First-principles data

[PBEsol] MnCo3 intermetallic [Pm-3m] (remark: doubtful): volume = 10 Å³/atom
[optB88-vdW] hafnium(IV) selenide [P-3m1], neutral Vac_Se, (0001) biaxial strain ε = -1.5%, 27-atom cell, Hf-rich limit (remark: doubtful: it includes the strain energy of another functional's geometry): formation energy = 1.5 eV
[LDA] titanium trisulphide [P2_1/m]: bulk modulus = 49 GPa
[HSE06] gallium indium phosphide (GaInP2) [Pm]: calculated band gap = 1.8 eV; vs observed: GaInP2 (phase not stated): band gap 1.8 eV
[AM05] MgAg2 intermetallic [C2/m], neutral Vac_Mg, supercell of 36 atoms, under silver-rich conditions (remark: doubtful: it includes the strain energy of another functional's geometry): formation energy = 1.2 eV
[PBE] Bi2InSbTe6, Pb_Bi (site 2 of 2) in a sheet, 1 in every 4 substituted (remark: doubtful): net spin moment of the cell = 0.001 μB, largest spin moment on one atom = 0.000 μB
[PBE] wurtzite zinc(II) sulfide [P6_3mc], Br_S, 1 in every 18 substituted: substitution energy = 1.9 eV
[PBE] (11-20) Ga2PSb surface [R-3m], d_slab = 3.7 Å: surface energy = 0.4 J/m2
[PBEsol] scheelite-type PbWO4 [I41/a]: lattice constant a = 5.457 Å, lattice constant c = 11.94 Å; vs observed: a = 5.46, c = 12.002 Å (1 K, diffraction)
[MACE-MPA-0 (machine-learned potential)] MgZnSn4O10 [Amm2]: shear modulus (Hill average) = 55.80 GPa, Young's modulus (Hill average) = 147.2 GPa, Poisson's ratio (Hill average) = 0.320
[PBEsol] (0001) corundum-type indium sesquioxide surface, d_slab = 12.1 Å: electron affinity = 5.1 eV; vs observed: In2O3 (Ia-3): electron affinity 4.5 eV
[PW91] lanthanum scandium germanide (La3ScGe3) [P-6m2], (11-20) surface, d_slab = 11.7 Å: work function = 3.1 eV
[PBE] (110) stannic sulfide surface [Pa-3], d_slab = 6.8 Å: surface energy = -0.1 J/m2
[PET-OMAD-S (machine-learned potential)] Al3PAs2 [Cm]: volume = 22 Å³/atom
[LDA] tetragonal yttrium dicarbide [I4/mmm], neutral Vac_C, 24-site supercell: density of states within about 0.4 eV of the Fermi level = 0.243 states/eV per atom
[HSE06+D3(BJ)] strontium monoselenide [I4/mmm], neutral H_i, biaxially strained by +3% in the (001) plane, cell of 32 atoms (remark: doubtful): calculated widest gap near the Fermi level = 1.492 eV; vs observed: undoped SrSe (NaCl structure, Fm-3m): band gap 3.81 eV (2 K, indirect, X-Gamma)
[revPBE] (010) Sn3Ge3SeS2Te3 surface [Cm], d_slab = 12.4 Å: electron affinity = 3.7 eV
[RPBE] Sr2ZrTiO6 [I4/m], (100) surface, 11.2 Å film: ionization energy = 6.0 eV
[PET-OMat-S (machine-learned potential)] W2MoSi4Ge2 [C2]: volume = 14 Å³/atom
[optB88-vdW] cubic boron monoarsenide [F-43m], Sn_As, 1 in every 27 substituted (remark: doubtful): net spin moment of the cell = 0.001 μB, largest spin moment on one atom = 0.000 μB
[PBE] (100) LiBGeO4 surface [I-4], d_slab = 4.5 Å: ionization energy = 7.3 eV
[vdW-DF-C09] thallium yttrium sulfide (TlYS2) [R-3m]: volume = 25 Å³/atom
[RPBE] 3R-molybdenum(IV) sulfide [R3m], two-dimensional crystal, number of layers: 1: ionization energy = 5.8 eV; vs observed: MoS2 (2H monolayer, P63/mmc): ionisation energy 6.02 eV (monolayer, UPS)
[SevenNet-0 (machine-learned potential)] Mg2SiGeO6 [R3]: bulk modulus = 176 GPa
[PBEsol] AlTaO4 [I41md]: volume = 10 Å³/atom; vs observed: AlTaO4 (C2/m): volume 11.73 Å³/atom (diffraction)
[PBE] (11-20) CuPt-ordered InGaAs2 surface, d_slab = 6.3 Å: calculated smallest direct gap = 0.752 eV; vs observed: Ga0.5In0.5As (alloy, F-43m): band gap 0.72 eV (polycrystal, 300 K, direct, n = 5e16 to 2.5e18 cm-3, photoconductivity)
[PBE+D3(BJ)] MgSbSe3 [R-3], sheet, 1 layer: formation energy = -0.4 eV/atom
[LDA] CdZn4Se5 [I-4m2], (100) surface, 6.2 Å film (remark: doubtful: it includes the strain energy of another functional's geometry): surface energy = 0.5 J/m2
[PBE] lithium hafnium tungsten oxide (Li2HfWO6) [R3], Zn_Li (3-fold site), 1 in every 8 substituted: lattice constant a = 5.224 Å, lattice constant c = 14.00 Å, mean distance from the doped site to its 3 nearest neighbours = 1.987 Å, change in volume per atom = 1.044 %
[r2SCAN] Na4SnS4 [P-421c]: calculated band gap = 2.7 eV; vs observed: Na4SnS4 (tetragonal, second modification): band gap 3.25 eV
[r²SCAN+D3(BJ)] 2H-niobium(IV) selenide: calculated band gap = 0.0 eV; vs observed: band gap 0 eV (2H, a metal, no gap)
[PBE] vanadium tantalum carbide (VTaC2) [R-3m], (11-20) surface, d_slab = 7.7 Å: mean distance to the nearest neighbour = 2.059 Å, distance between the film's outermost nuclei = 6.199 Å, shortest distance between two atoms = 1.944 Å